First-principles data

GGA-PBEsol run on chalcopyrite lithium gallium telluride finished: theoretical bandgap = 1.68 eV; vs measured: band gap = 2.31 eV (chalcopyrite)
GW (G₀W₀@PBE) run on boron nitride in No. 187, -1.5% biaxial strain in the (0001) plane finished: theoretical bandgap = 6.07 eV; vs measured: unstrained BN (P-6m2): optical gap = 6.04 eV (deep-UV cryogenic micro-photoluminescence of the exciton)